First-principles data

[r2SCAN] Ni2YSi2 (I4/mmm, no. 139), (112) facet, no spin: surface energy = 1.81 J/m²
[our DFT code (PBEsol)] Al2O3: α-Al2O3 with 1 Hf, 2 O and 1 H added, and 1 Al removed, in charge state +2, structure 05e02c: energy from the start = -1.05 eV
[r2SCAN] BeHf (Cmcm, no. 63), (010) facet: work function = 3.39 eV
[PBEsol, at 300 K with vibrations] ZnAg2Cl4 (Fd-3m, no. 227): volume at 300 K with vibrations by PBEsol = 22.36 Å³ per atom
[PBE] KAg2Si2 (I4/mmm), (100) surface: work function = 3.68 eV
[VASP (r²SCAN)] InP with 4×10¹³ cm⁻³ Si at +0.6% strain (remark: the next with an even envelope): splitting to the next level = 29.4 meV
[r²SCAN+rVV10] CaAlGeH (P3m1): density = 3.33 g/cm³, cohesive energy = 3.65 eV/atom
[r2SCAN] LiSi11BO24 (C2, no. 5): magnetic moment = 0.00 μB per atom
[r2SCAN] PtIrSi (Pnma, no. 62), (100) facet: work function = 5.14 eV
[BEEF-vdW] NaCl-type scandium antimonide: density = 5.35 g/cm³, states at Fermi level = 0.18 per eV per atom
[r²SCAN+rVV10] thallium magnesium chloride (Pnma, no. 62): density = 4.45 g/cm³, energy above competing phases = 22 meV/atom, cohesive energy = 3.45 eV/atom
[r²SCAN+rVV10] RhBiTe (P213, no. 198): formation energy = -0.44 eV per atom
[r2SCAN] Pt6Y5Pr4 (R3, no. 146), H_i (remark: 4f moments left out): binding energy of one added H atom = 0.95 eV, volume that one added H atom takes up = -2.6 Å³, change of the cell's net moment with one H atom added = 0.00 μB
[r2SCAN] trizinc bis(orthophosphate) (P-1, no. 2): magnetic moment = 0.00 μB per atom
[PBE] strontium digermanide (P-3m1, no. 164): volume = 26.0 Å³ per atom; vs experimental value: volume = 25.11 Å³/atom (diffraction)
[r²SCAN+rVV10] CdTl2O2Cl4 (Cm, no. 8): volume = 21.6 Å³ per atom
[r²SCAN+rVV10] Mo4LiB4 (P-4m2, no. 115): volume = 10.8 Å³ per atom
[r2SCAN] PtLa2CaGe2 (P21/m, no. 11): lowest plasma frequency of any direction = 0.70 eV, highest plasma frequency of any direction = 1.58 eV, root-mean-square Fermi velocity = 1.96 10⁵ m/s, resistivity times mean free path = 90.0 10⁻¹⁶ Ω m², resistivity times mean free path, along the best axis = 47.2 10⁻¹⁶ Ω m², resistivity times mean free path, along the worst axis = 176.9 10⁻¹⁶ Ω m²
[r²SCAN+rVV10] lead(II) selenide (Cmcm, no. 63): formation energy = -0.63 eV per atom; vs experimental value: PbSe (Fm-3m): formation enthalpy = -24.6 kcal/mol (298 K)
[r2SCAN] CaLaIr2P (C2): formation energy = -0.91 eV per atom
[r2SCAN] tungsten triboride (P-3m1, no. 164), (10-12) facet: surface energy = 3.76 J/m²
[our DFT code (r²SCAN)] Al on H on 2-plane GaP on Si(110): electron barrier = 0.138 eV
[r2SCAN] Rh7Sr3Li2 (R-3m, no. 166), (01-18) facet: work function = 3.07 eV
[r2SCAN] Nb2CsSe4 (Pmm2, no. 25): magnetic moment = 0.00 μB per atom
[VASP (PBEsol with hybrid band edges)] SnSe grown at 300 °C (anion share 1) with Na at a doping level of 10^18.41 cm⁻³ (remark: an upper limit): log10 of the compensating charge per cm³ = 12
[r2SCAN] Al8Os4Sc (I4/mmm, no. 139): density = 8.92 g/cm³, energy above competing phases = 57 meV/atom, cohesive energy = 5.60 eV/atom, states at Fermi level = 0.17 per eV per atom
[r2SCAN] MgK2Cl4 (I4/mmm, no. 139): density = 2.13 g/cm³, energy above competing phases = 10 meV/atom, cohesive energy = 3.45 eV/atom
[Quantum ESPRESSO (PBE, equivalent core)] H3C–Si(μ-O)Si(NH)–NH2 dimer unit: Si 2p shift of the left atom = 1.36 eV, Si 2p shift of the right atom = 1.88 eV
[our DFT code (PBEsol)] Si: silicon with 1 C, 1 O and 1 H added, in charge state −1, structure d929dd: energy from the start = -1.97 eV
[r²SCAN+rVV10] PtBaRaK (P3m1, no. 156): volume = 52.8 Å³ per atom
[r2SCAN] lithium titanyl phosphate (Aem2, no. 39): theoretical band gap = 3.67 eV
[r2SCAN] Rh3Zn2Ge (P4/nmm): volume = 13.4 Å³ per atom